DFT results

Compound  Symmetry  Case  Theory  Remark  Result  experiment
Ca2ZnNSb  P4/mmm  -  PBEsol  -  density of electronic states g(E) within roughly 0.4 eV on either side of the Fermi level 0.119 states/eV per atom; modulus of rigidity (Hill average) 48.63 GPa; Hill Young's modulus E_H 118.5 GPa; elastic stiffness c11 129.0 GPa; elastic stiffness c12 17.07 GPa; elastic stiffness c13 53.01 GPa  -
InCoIrSc(1 1 0) surface  F-43m  8.9 Å film  r²SCAN  -  density of electronic states g(E) within roughly 0.2 eV on either side of the Fermi level 0.720 states/eV per atom  -
Pt2LaGe(1 0 0) surface  Cmcm  10.2 Å film  SCAN+rVV10  -  density of electronic states g(E) within roughly 0.2 eV on either side of the Fermi level 0.508 states/eV per atom  -
Ni5SiSe2  I4/mmm  -  r²SCAN  -  density of electronic states g(E) within roughly 0.2 eV on either side of the Fermi level 0.529 states/eV per atom  -
YMn3AlGa3O12  R-3  -  SevenNet-0 (machine-learned potential)  not the ground state  modulus of rigidity (Hill average) 88.86 GPa; Hill Young's modulus E_H 229.0 GPa; maximum phonon frequency at Γ (simulation cell) 603.5 cm^-1; ΔH_mix relative to YMn3Al4O12 (Im-3) and YMn3Ga4O12 (Im-3) 1.117 meV/atom; Poisson's ratio (Hill) 0.289; polycrystalline P-wave velocity 7.321 km s⁻¹  -
SnZrS3Se  Cm  Se_S^{0} defect (site 1 of 3), 36-atom cell  LDA  -  calculated E_LUMO − E_HOMO 0.000 eV  -
triclinic NbBiO4  -  Gd_Nb defect (site 2 of 2), 1 in 4  HSE06  doubtful  calculated width of the largest electronic gap close to E_F 2.614 eV  NbBiO4 (P-1): optical gap = 3.36 eV (at an unstated temperature, by diffuse reflectance, on a polycrystal)
Sb4In2SeS7Cl2  P1  -  PBEsol  doubtful  direction-averaged hole mass m_h (harmonic mean) 1.004 m_0  -
Ga3In3N2As4  Cm  C_N defect, 1 in 6  SevenNet-0 (machine-learned potential)  -  ΔE_sub 1.68 eV  -
Cd3Hg2Te5  Imm2  -  HSE06  -  calculated minimum direct band gap 0.771 eV  -
Mg2AuSn  P4/mmm  (110) surface, 9.2 Å film  HSE06  -  work function φ 3.72 eV  -
Cu4CsSe3  P4/mmm  V_Se^{0} defect (4-fold site), 32-atom cell  HSEsol  -  density of electronic states g(E) within roughly 0.4 eV on either side of the Fermi level 0.237 states/eV per atom  -
In2ZnS2Se2  P1  Cu_Zn defect, 1 in 5  LDA  doubtful: it includes the strain energy of another functional's geometry  ΔE_sub 1.65 eV  -
lacunar spinel V4GeSe8(0 0 1) surface  F-43m  5.0 Å film  LDA+SOC  doubtful  work function φ 4.99 eV  -
wurtzite-stannite Cu2MgSiS4  -  Sr_Mg defect, 1 in 4  WC  doubtful: it includes the strain energy of another functional's geometry  ΔE_sub -1.23 eV  -
Ba4Ca5  I4/mmm  La substituting for Ba, 1 in 12  MS0  -  density of electronic states g(E) within roughly 0.4 eV on either side of the Fermi level 1.425 states/eV per atom  -